Calculated properties

1. HAlO2 [Pmn21]: r2SCAN+D4+SOC atomic volume 7.0 Å³/atom; vs experiment: volume 7.05 Å³/atom (diffraction)
2. indium antimonide-I, -2% uniaxial strain along [001]: PBE+D3(BJ) atomic volume 34.9 Å³/atom; vs experiment: unstrained InSb (F-43m): volume 34.12 Å³/atom (diffraction)
3. MoWSeSTe2 [P3m1], +1.5% biaxial strain in the (0001) plane: rev-vdW-DF2 atomic volume 22.5 Å³/atom
4. titanium digermanide (TiGe2) [Immm]: PBE atomic volume 16.4 Å³/atom; vs experiment: TiGe2 (Fddd): volume 15.97 Å³/atom (diffraction)
5. wurtzite indium nitride [P63mc]: PET-OMAD-S (machine-learned potential) atomic volume 15.5 Å³/atom; vs experiment: volume 15.39 Å³/atom (diffraction)
6. VC [P63/mmc], started as NiAs type: LDA atomic volume 8.9 Å³/atom; vs experiment: VC (Fm-3m): volume 9.14 Å³/atom (diffraction)
7. omega-titanium: PBEsol atomic volume 16.4 Å³/atom; vs experiment: Ti (P63/mmc): volume 17.64 Å³/atom (diffraction)
8. TiLaSO6 [P312]: MACE-MPA-0 (machine-learned potential) atomic volume 12.2 Å³/atom
9. CoAgNi [P3m1]: PBEsol (remark: doubtful) atomic volume 12.6 Å³/atom
10. AlGaSb2 [P3m1]: PBE atomic volume 30.1 Å³/atom
11. Ga3In3NAs5 [Pm], -1.6% uniaxial strain along [001]: PET-OMat-S (machine-learned potential) atomic volume 23.8 Å³/atom
12. NiPdSi2 [Pmn21]: PET-OMat-S (machine-learned potential) atomic volume 13.6 Å³/atom